Calculated properties

formula & symmetry & theory & result & experiment \\
\hline
orthorhombic Sr$_3$Fe$_2$CoZn$_3$As$_6$ & Pmmn & r²SCAN & formation energy from the elements -0.7 eV/atom & - \\
triclinic In$_2$Hf$_2$(Se$_2$)(P$_2$Se$_6$)Se$_4$ & P$\bar{1}$ & r²SCAN+rVV10 & mass per unit volume 5.65 g/cm³; formation energy with respect to competing phases 68 meV/atom; cohesive energy 3.93 eV/atom & - \\
tetragonal LiFe$_2$AlSi$_2$ & P4mm & r²SCAN & computed bandgap 0.0 eV & - \\
monoclinic Cs$_2$Ag$_2$BeAs$_2$ & C2/m & r²SCAN & mean atomic volume 36 Å³/atom & - \\
orthorhombic NaMnO$_2$ & Pmmn & r²SCAN+U & bulk modulus B$_0$ 104 GPa & - \\
triclinic MgZrAs$_2$Se$_6$ & P1 & r²SCAN+rVV10 & net magnetization 0.0 μB/atom & - \\
rhombohedral Fe$_2$HfSe$_4$ & R$\bar{3}$m & r²SCAN+rVV10 & maximum magnetic moment on an individual atom 3.14 Bohr magnetons; volume magnetization μ$_{0M}$ 0.00 T; Fermi-level spin polarization magnitude 0.00 %; energy of the lowest non-ferromagnetic order relative to the ferromagnetic state -165 meV per magnetic atom & - \\
tetragonal Fe$_3$Si$_5$ & I4/mcm & r²SCAN & maximum magnetic moment on an individual atom 1.17 Bohr magnetons; volume magnetization μ$_{0M}$ 0.00 T; Fermi-level spin polarization magnitude 0.00 %; energy of the lowest non-ferromagnetic order relative to the ferromagnetic state -12 meV per magnetic atom & - \\
monoclinic NbF & C2/m & r²SCAN+rVV10 & computed bandgap 0.0 eV & - \\
NbCoP2 & P-3m1 & r²SCAN+rVV10 & formation energy from the elements -0.8 eV/atom & - \\
Cr1 La1 O3 & Pnma, orthorhombic & r²SCAN+U & maximum magnetic moment on an individual atom 2.37 Bohr magnetons; volume magnetization μ$_{0M}$ 0.00 T; energy of the lowest non-ferromagnetic order relative to the ferromagnetic state -63 meV per magnetic atom & ordered moment = 2.8 μB (powder, for Cr, neutron diffraction) \\
orthorhombic LaSi & Cmcm & the learned potential PET-MAD, at its own relaxed structure and not DFT's & V$_0$ (MLIP-relaxed structure) 25.49 Å³/atom; formation energy from a machine learning potential at its own optimized geometries -0.801 eV/atom; ΔE$_{MLIP}$ vs. competing phases (all phases MLIP-relaxed) 13 meV/atom & LaSi (Pnma): volume = 25.16 Å³/atom (diffraction), formation enthalpy = -130 kJ/mol (298 K) \\